First-principles data

Task: estimate the PBEsol result for a (100) film of GaInPd₂Ca (≈9-Å-thick layer with the outermost Ga substituted by Al, indices in the ordered crystal's lattice basis).
Answer: vacuum work function 3.90 eV

Task: estimate the optB88-vdW result for a Zr(Hf) center in AlAuNiHf (space group P3̄m1) (sublattice concentration 1/8) (remark: doubtful: it includes the strain energy of another functional's geometry).
Answer: energy of substitution -0.04 eV

Q: What does r2SCAN give for TiRbSe₂ (space group C2/c) (remark: doubtful)?
A: The hole conductivity effective mass (directional harmonic mean) is 4.022 m0.

Q: What does r2SCAN give for a neutral Va(O) center in Ru₂CaO₆ (space group P3̄1m) (periodic cell with 27 atoms)?
A: The net spin magnetic moment per cell is 6 μB.

Q: What does mBEEF give for a neutral Hᵢ center in Ir₇Zr (space group Fm3̄m) (periodic cell with 32 atoms)?
A: The mean density of states in a window of roughly ±0.4 eV centred on E_F is 0.694 states/eV per atom.

Task: estimate the HSE06 result for a Pb(Sb) center (site 1 of 2) in CoMnSb (space group Fm3̄m) (sublattice concentration 1/8).
Answer: mean density of states in a window of roughly ±0.4 eV centred on E_F 0.415 states/eV per atom, DOS spin polarization near E_F -10.77 %, net spin magnetic moment per cell 41.98 μB and maximum spin magnetic moment on a single atom 4.375 μB

Task: estimate the r2SCAN result for Al substituting for Co in ZrCo2Zn (space group Fm-3m) (1 in 16).
Answer: mean density of states in a window of roughly ±0.4 eV centred on E_F 0.485 states/eV per atom

Q: What does WC give for Hf substituting for Ta in TaCu2 (space group P6/mmm) (1 in 12)?
A: The mean density of states in a window of roughly ±0.4 eV centred on E_F is 0.310 states/eV per atom.

Task: estimate the HSE06 result for Ti5Ni7 (space group P-3m1).
Answer: mean density of states in a window of roughly ±0.4 eV centred on E_F 0.792 states/eV per atom

Q: What does LDA give for RhRb₄O₄ (space group C2/m) (remark: doubtful: it includes the strain energy of another functional's geometry)?
A: The E_form is -1.29 eV atom⁻¹.

Task: estimate the rSCAN result for HfK₂H₄F₂ (space group Amm2) (remark: doubtful: it includes the strain energy of another functional's geometry).
Answer: formation energy referenced to the P6̄2m phases of K₂HfH₆ and K₂HfF₆ -5.383 meV atom⁻¹

In experiments on undoped YAl3B4O12 (R32), the optical gap is 7.29 eV (vacuum-ultraviolet transmission cutoff).
Task: estimate the HSE06 result for Ge substituting for B (site 1 of 2) in YAB (YAl3B4O12) (space group R32) (1 in 8).
Answer: computed largest gap near E_F 2.693 eV, computed E_gap (HOMO-LUMO) 2.326 eV and net spin magnetic moment per cell 1 μB